trigonal Zn2CdTe3 (space group P3m1), uniaxial strain ε = +2% along [1-100]; GGA-PBE; lattice constant a: 4.526 Å; lattice constant c: 10.96 Å; density: 5.423 g/cm³; mean distance to the nearest neighbour: 2.705 Å; shortest distance from Cd to its first shell of neighbours: 2.816 Å; longest distance from Cd to its first shell of neighbours: 2.849 Å
chalcopyrite ZnGeP2, uniaxial strain ε = +0.5% along [001]; GGA-PBEsol; lattice constant a: 5.417 Å; lattice constant c: 10.76 Å; density: 4.205 g/cm³; mean distance to the nearest neighbour: 2.337 Å; shortest distance from Ge to its first shell of neighbours: 2.334 Å; longest distance from Ge to its first shell of neighbours: 2.334 Å [measured: unstrained ZnGeP2 (chalcopyrite, I-42d): a = 5.465, c = 10.708 Å (single crystal), density = 4.175 g/cm³]
orthorhombic MnLi2F4 (space group Cmmm), +2% (001) biaxial strain; GGA-PBEsol; lattice constant a: 5.852 Å; lattice constant b: 8.771 Å; lattice constant c: 3.120 Å; density: 3.004 g/cm³; mean distance to the nearest neighbour: 1.905 Å; shortest distance from Li to its first shell of neighbours: 1.845 Å
Sc2AlGaSiO8 (space group Cm); GGA-PBEsol; lattice constant a: 11.48 Å; lattice constant b: 2.922 Å; lattice constant c: 9.663 Å; density: 4.216 g/cm³; mean distance to the nearest neighbour: 1.865 Å; β of the conventional cell: 123.6 °
monoclinic Ti2Ag5F13 (space group C2/m); GGA-PBEsol; lattice constant a: 11.23 Å; lattice constant b: 5.734 Å; lattice constant c: 8.367 Å; density: 5.459 g/cm³; mean distance to the nearest neighbour: 2.054 Å; β of the conventional cell: 95.32 °
monoclinic NbTa2CN2 (space group Cm); GGA-PBE; lattice constant a: 10.51 Å; lattice constant b: 5.875 Å; lattice constant c: 5.298 Å; density: 11.63 g/cm³; mean distance to the nearest neighbour: 2.096 Å; β of the conventional cell: 120.2 °
orthorhombic Tl5Th3 (space group Cmcm); r²SCAN; lattice constant a: 10.36 Å; lattice constant b: 8.404 Å; lattice constant c: 10.47 Å; density: 12.52 g/cm³; mean distance to the nearest neighbour: 3.166 Å; shortest distance from Th to its first shell of neighbours: 3.151 Å
hexagonal Nd3Eu2Ge3C (space group P6_3/mcm); PBE+U; lattice constant a: 9.057 Å; lattice constant c: 6.627 Å
monoclinic ordered Zr0.4Ti0.6N (space group C2/m); r²SCAN; lattice constant a: 10.31 Å; lattice constant b: 3.101 Å; lattice constant c: 7.621 Å; density: 6.199 g/cm³; mean distance to the nearest neighbour: 2.139 Å; β of the conventional cell: 119.5 °
monoclinic CuInP2O6 (space group C2); PBE+D3(BJ); lattice constant a: 5.185 Å; lattice constant b: 8.961 Å; lattice constant c: 5.583 Å; density: 4.426 g/cm³; mean distance to the nearest neighbour: 1.671 Å; β of the conventional cell: 103.4 °
rhombohedral ordered Mg0.25Zn0.75O (space group R3m); GGA-PBEsol; lattice constant a: 3.229 Å; lattice constant c: 31.49 Å; density: 4.982 g/cm³; mean distance to the nearest neighbour: 1.971 Å; shortest distance from Mg to its first shell of neighbours: 1.964 Å; longest distance from Mg to its first shell of neighbours: 1.977 Å
K3NaTe2O6 (space group P-3), -3.6% biaxial strain in the (0001) plane; GGA-PBEsol; lattice constant a: 5.877 Å; lattice constant c: 6.798 Å; density: 4.013 g/cm³; mean distance to the nearest neighbour: 2.109 Å; shortest distance from Te to its first shell of neighbours: 1.865 Å; longest distance from Te to its first shell of neighbours: 1.865 Å
demicheleite-(Br) (BiSBr), -1.5% (100) biaxial strain; PBE+D3(BJ); lattice constant a: 8.257 Å; lattice constant b: 3.993 Å; lattice constant c: 9.584 Å; density: 6.746 g/cm³; mean distance to the nearest neighbour: 2.768 Å; shortest distance from S to its first shell of neighbours: 2.635 Å [measured: BiSBr (Pnma): a = 8.155, b = 4.064, c = 9.86 Å (powder X-ray diffraction, on the paper's own axes); unstrained BiSBr (Pnma): density = 6.83 g/cm³ (298 K, X-ray)]
tetragonal PbGeTi2O6 (space group I4mm), -2% (001) biaxial strain; GGA-PBE; lattice constant a: 5.249 Å; lattice constant c: 10.07 Å; density: 5.644 g/cm³; mean distance to the nearest neighbour: 1.945 Å; shortest distance from Ti to its first shell of neighbours: 1.722 Å; longest distance from Ti to its first shell of neighbours: 1.722 Å
trigonal ordered WS0.5SeTe0.5 (space group P3m1); r2SCAN+D3(BJ); lattice constant a: 3.319 Å; lattice constant c: 13.16 Å; density: 9.069 g/cm³; mean distance to the nearest neighbour: 2.526 Å
Cu2InGaO4 (space group Pmma), +4.5% uniaxial strain along [001]; GGA-PBE; lattice constant a: 11.53 Å; lattice constant b: 3.144 Å; lattice constant c: 5.806 Å; density: 5.926 g/cm³; mean distance to the nearest neighbour: 1.926 Å; shortest distance from Cu to its first shell of neighbours: 1.860 Å
rhombohedral HgPbTe2 (space group R-3m), 4 GPa; r²SCAN; lattice constant a: 4.377 Å; lattice constant c: 21.13 Å; density: 9.421 g/cm³; mean distance to the nearest neighbour: 3.051 Å; shortest distance from Hg to its first shell of neighbours: 3.021 Å; longest distance from Hg to its first shell of neighbours: 3.021 Å
monoclinic SnCa2TeO6 (space group C2/m), +1% (001) biaxial strain; GGA-PBE; lattice constant a: 10.08 Å; lattice constant b: 5.900 Å; lattice constant c: 5.738 Å; density: 5.031 g/cm³; mean distance to the nearest neighbour: 2.162 Å; shortest distance from Sn to its first shell of neighbours: 2.103 Å
PbSn3O4 (space group Cm), at 2 GPa; rev-vdW-DF2; lattice constant a: 4.995 Å; lattice constant b: 4.714 Å; lattice constant c: 11.69 Å; density: 7.568 g/cm³; mean distance to the nearest neighbour: 2.173 Å
Sr4BiSb (space group Fmm2); GGA-PBEsol; lattice constant a: 7.070 Å; lattice constant b: 7.084 Å; lattice constant c: 17.77 Å; density: 5.086 g/cm³; mean distance to the nearest neighbour: 3.363 Å
hexagonal CoBC (space group P-6m2), 6 GPa; GGA-PBE; lattice constant a: 2.723 Å; lattice constant c: 3.521 Å; density: 6.005 g/cm³; mean distance to the nearest neighbour: 1.835 Å; shortest distance from Co to its first shell of neighbours: 2.360 Å; longest distance from Co to its first shell of neighbours: 2.360 Å
tetragonal Co5VTm2B2 (space group P4/mbm); GGA-PBE; lattice constant a: 8.868 Å; lattice constant c: 3.062 Å
monoclinic ZnSnO2 (space group Pm); PBE+D3(BJ); lattice constant a: 4.600 Å; lattice constant b: 3.295 Å; lattice constant c: 5.254 Å; density: 4.924 g/cm³; mean distance to the nearest neighbour: 1.963 Å; β of the conventional cell: 113.8 °
CuAu-ordered In0.5Ga0.5Sb (space group P-4m2); GGA-PBEsol; lattice constant a: 4.463 Å; lattice constant c: 6.334 Å; density: 5.633 g/cm³; mean distance to the nearest neighbour: 2.706 Å